## NaMnW2O8 (P2/c)
PBE+U results
calculated gap between filled and empty bands at the mesh's k-points, which can be wider than the band gap (0 if under 0.1 eV): 1.26 eV

## GaB3N2Sb2 (P3m1)
PET-OMAD-S (machine-learned potential) results
remark: without LO-TO splitting
highest zone-center phonon: 886 cm⁻¹

## Sc5InN6 (P4/mmm)
r²SCAN results
bulk modulus: 202 GPa

## orthorhombic VMnAl2B2 (Amm2), +1% biaxial strain in the (001) plane
PBEsol results
magnetic moment: 0.1 μB per atom

## tetragonal LaFeAl2O6 (I-42m)
PBE results
remark: not the ground state
largest spin moment on one atom: 4.107 μB

## hexagonal Zr3Al3C5 (P63/mmc), +2% uniaxial strain along [0001]
PBEsol results
volume: 12 Å³ per atom

## monoclinic Ta3NbTi2C6 (Pm)
SevenNet-l3i5 (machine-learned potential) results
bulk modulus: 295 GPa

## In2Te2S (R3m)
rev-vdW-DF2 results
density of states within about 0.2 eV of the Fermi level: 0.327 states/eV per atom

## trigonal CoAu3Cu2Sn6 (P-3m1)
r²SCAN results
formation energy: 0.0 eV per atom

## tetragonal MgZrOs2C4 (P4mm)
PET-OMAD-S (machine-learned potential) results
shear modulus (Hill average): 57.91 GPa
Young's modulus (Hill average): 159.1 GPa
elastic constant C11: 328.2 GPa
elastic constant C12: 154.5 GPa
elastic constant C13: 161.8 GPa
elastic constant C33: 277.8 GPa

## HfTe5, sheet, +1.5% biaxial strain in its plane
LAK results
work function: 4.4 eV

## Co3NiIn2 (Amm2)
PBEsol results
density: 9.598 g/cm³
mean distance to the nearest neighbour: 2.516 Å
lattice constant a: 3.904 Å
lattice constant b: 3.457 Å
lattice constant c: 11.92 Å
mean distance from the In site to its 14 nearest neighbours: 2.818 Å

## tetragonal Ga2AlAs3 (I-4m2), +2% uniaxial strain along [110]
PBE results
volume: 24 Å³ per atom

## Ba2BiNbO6 (Pmm2)
PBEsol results
volume: 17 Å³ per atom

## hexagonal SnC (P63mc)
r²SCAN results
remark: doubtful
mean electronic relative permittivity: 9.398
long-wavelength refractive index (mean over directions): 3.066

## WTe2, sheet, +1.6% uniaxial strain in its plane, at right angles to a shortest lattice vector, other dimensions held
PW91 results
calculated band gap: 1.1 eV

## VSeO4 (P21/c), spins alternating (010) planes
r²SCAN results
magnetic moment: 0.0 μB per atom

## Na2Al2SiSb (P4mm)
PET-OMat-S (machine-learned potential) results
formation energy: -0.1 eV per atom

## bcc Li
PBE results
volume: 20 Å³ per atom
experimental value: volume 21.61 Å³/atom (293 K, diffraction)

## orthorhombic LaGaSe3 (Imma)
PBEsol results
remark: doubtful
density of states within about 0.2 eV of the Fermi level: 0.108 states/eV per atom

## rhombohedral IrAl5 (R-3c), +1.6% biaxial strain in the (0001) plane, other dimensions held
PBEsol results
mean distance to the nearest neighbour: 2.723 Å
shortest distance from Ir to its first shell of neighbours: 2.742 Å
longest distance from Ir to its first shell of neighbours: 2.838 Å

## rock-salt AgCl (Fm-3m), +3% biaxial strain in the (110) plane, other dimensions held
PBEsol results
mean distance to the nearest neighbour: 2.764 Å
shortest distance from Ag to its first shell of neighbours: 2.764 Å
longest distance from Ag to its first shell of neighbours: 2.804 Å

## monoclinic GaAl3N4 (Cm), +1% biaxial strain in the (001) plane
PBEsol results
electron effective mass: 0.27 electron masses

## orthorhombic NbVW2Ge4Si4 (Pmmm), +6.75% shear strain between [010] and [100]
PET-OMat-S (machine-learned potential) results
energy relative to the unstrained cell: 15.06 meV/atom
shear stress: 5.006 GPa